Simulation summary

## trigonal Al2InP2Sb (P3m1, #156)
PW91 results
calculated E_g (direct): 0.532 eV

## GaAlNP (P3m1)
PBE+D3(BJ) results
remark: without LO-TO splitting
highest-frequency Γ mode without LO–TO splitting: 701 cm^-1

## cubic ZnIr4Zr (F-43m, #216)
DFT-PBE results
electronic DOS in a window of about ±0.2 eV centered on the Fermi energy: 0.782 states/eV per atom

## tetragonal perovskite PTO, under biaxial strain of +2.4% in the (100) plane
revPBE results
calculated energy gap: 2.06 eV

## hexagonal InAg (P-6m2, #187), under biaxial strain of -1% in the (11-20) plane
MACE-MPA-0 (machine-learned potential) results
strain energy: 0.824 meV atom⁻¹
mean in-plane stress σ_∥ (positive = tensile): -0.619 GPa

## orthorhombic WTa2Si3 (Cmcm, #63)
PET-OMat-S (machine-learned potential) results
heat of formation: 0.14 eV/atom

## trigonal beryllium bromide (P3121, #152)
SevenNet-l3i5 (machine-learned potential) results
heat of formation: -1.07 eV/atom
experiment: BeBr2 (Ibam): formation enthalpy -88.4 kcal/mol (298 K)

## Lu3CuS3Te2 (P-62m), +1.5% biaxial strain in the (10-10) plane
r2SCAN+D4 results
calculated energy gap: 1.84 eV

## tetragonal Al10CoTb2 (I4/mmm, #139)
DFT-PBE results
a-axis length: 4.189 Å
c-axis length: 27.95 Å

## MgCdS2 (P3m1), on the lattice of MgCdSe2
DFT-PBE results
mean NN distance: 2.617 Å
average distance from the S site to its 4 nearest neighbors: 2.641 Å

## tetragonal In2PAs (P-4m2, #115)
DFT-r2SCAN results
min. optical phonon freq. at Γ (imag. as negative): 64.78 cm^-1

## hexagonal LaLi4Rb (P6/mmm, #191), uniaxially strained by -3% along [0001]
MACE-MPA-0 (machine-learned potential) results
strain energy: 1.336 meV atom⁻¹
uniaxial normal stress (compression negative): -0.377 GPa

## elpasolite ScKRb2F6 (Fm-3m, #225)
AM05 results
remark: doubtful
orientationally averaged effective hole mass (harmonic average): 5.706 mₑ

## tetragonal HgAgO (P4/mmm, #123)
revPBE results
atomic volume: 19.6 Å3/atom

## rhombohedral Zn4PbSe3Te2 (R3m, #160)
SevenNet-l3i5 (machine-learned potential) results
C11: 63.22 GPa
C12: 34.71 GPa
C13: 29.61 GPa
C33: 71.41 GPa
C44: -1.82 GPa

## β-GaS (P63/mmc)
PBE+D3(BJ) results
atomic volume: 21.8 Å3/atom
experiment: volume 21.57 Å³/atom (diffraction)

## tetragonal Sn2AgMg2 (I41/amd, #141)
SevenNet-0 (machine-learned potential) results
remark: doubtful: it relaxed to a cell whose proportions differ from the given one's by over 8%
atomic volume: 24.1 Å3/atom

## orthorhombic Mo3WNb2 (Cmm2, #35)
DFT-PBE results
atomic volume: 16.5 Å3/atom

## monoclinic NbTaCo2O8 (C2/m, #12)
DFT-r2SCAN results
max. atomic spin moment m_s: 0.000 μ_B

## Hf7ZrN8 (P-6m2)
MACE-MPA-0 (machine-learned potential) results
remark: without LO-TO splitting
highest-frequency Γ mode without LO–TO splitting: 587 cm^-1

## TiPt2NiSi4 (Pm)
DFT-r2SCAN results
remark: doubtful: it includes the strain energy of another functional's geometry
heat of formation: -0.55 eV/atom

## B2 IrY
BLYP results
B_0: 128 GPa

## trigonal Al2InAs3 (P3m1, #156)
DFT-PBE results
polycrystalline shear modulus in the Voigt-Reuss-Hill approximation: 34.06 GPa
Hill-averaged Young's modulus: 86.06 GPa
C11: 111.7 GPa
C12: 37.74 GPa
C13: 31.33 GPa

## titanium dioxide-II (Pbcn, #60)
LAK results
remark: doubtful: it includes the strain energy of another functional's geometry
heat of formation: -3.42 eV/atom
experiment: TiO2 (phase not stated): formation enthalpy -944.7 kJ/mol (298 K)